Calculated properties

rutile GeO2 [P42/mnm], -1% biaxial strain in the (001) plane by r2SCAN => volume 9.2 Å³/atom; vs observed: unstrained GeO2 (P42/mnm): volume 9.23 Å³/atom (diffraction)
HfTi3O8 [Cmmm], -1.5% biaxial strain in the (010) plane by PBEsol => lattice constant a 6.453 Å, lattice constant b 6.625 Å, lattice constant c 5.936 Å, density 5.891 g/cm³, mean distance to the nearest neighbour 1.939 Å, shortest distance from O to its first shell of neighbours 1.911 Å